Calculated properties

| compound | space group | system | experiment | method | remark | mean atomic volume [Å³/atom] |
|---|---|---|---|---|---|---|
| VWO₄ | No. 109 | +1.5% uniaxial strain parallel to [100] | - | PBEsol | - | 10.4 |
| ordered Ga₀.₇₅Al₀.₂₅P₀.₂₅As₀.₇₅ | No. 156 | +1% (10-10) biaxial strain | - | CHGNet 0.3.0 (machine-learned potential) | - | 23.0 |
| Mg₃OSe₂ | No. 71 | - | - | HSE06 | - | 16.5 |
| Nb2TaSiGe5 | C2 | -1.2% biaxial strain in the (001) plane | - | r2SCAN | - | 15.5 |
| AlTaF₅ | No. 71 | - | - | r2SCAN | doubtful: a missing or small moment may come from starting with too little spin, or none | 12.7 |
| Pd₆MnTa | No. 187 | - | - | r2SCAN | - | 15.0 |
| TaMo3Ru10Co2 | I4/mmm | - | - | PBEsol | - | 13.5 |
| RuTiBr₆ | No. 162 | -0.5% (0001) biaxial strain | - | r²SCAN+rVV10 | - | 26.9 |
| Sn₃SeTe₂ | No. 139 | pressure: 3 GPa | - | r2SCAN | - | 29.0 |
| double perovskite strontium aluminum tantalate | - | +1.5% (110) biaxial strain | - | r2SCAN | - | 12.1 |
| Al₆C₃N₂ | No. 166 | - | volume = 11.08 Å³/atom (diffraction) | PBEsol | - | 11.2 |
| SnS (stannous sulfide) | No. 11 | +1% (001) biaxial strain | unstrained SnS (Pnma): volume = 24.19 Å³/atom (diffraction) | r²SCAN+rVV10 | - | 24.6 |
| AlMnSbS | No. 160 | - | - | PBEsol | not the ground state | 24.7 |
| NiLi₆OF₆ | No. 139 | - | - | PBE+U | - | 8.6 |
| C16H10HgN4S4 | C2 | at 2 GPa | C16H10HgN4S4 (C2) at ambient pressure: volume = 12.51 Å³/atom (105 K, diffraction) | rVV10 | - | 11.0 |
| Al₅Ni₃Pt₂ | No. 12 | -1.5% (001) biaxial strain | - | r2SCAN | - | 12.7 |
| LaLuO₃ (lanthanum lutetium oxide) | No. 156 | +1.6% (11-20) biaxial strain | - | PET-OMat-S (machine-learned potential) | - | 14.9 |
| LaYNi4Ga2 | P-6m2 | - | - | SevenNet-0 (machine-learned potential) | - | 17.4 |
| Si₇C₃ | No. 8 | - | - | PBEsol | - | 13.8 |
| Ru₂BaGe₂ | No. 70 | pressure: 6 GPa | - | BEEF-vdW | - | 20.9 |
| KNiGaF6 | P312 | - | - | PBEsol | - | 15.0 |
| Sr2Pd3ZnGe4 | P-4m2 | - | - | r2SCAN | - | 19.8 |
| Cu₂La₃Ge₄ | No. 12 | -1.2% uniaxial strain parallel to [100] | - | PBEsol | - | 21.5 |
| CaYCu2Ga | Imm2 | - | - | r2SCAN | - | 19.8 |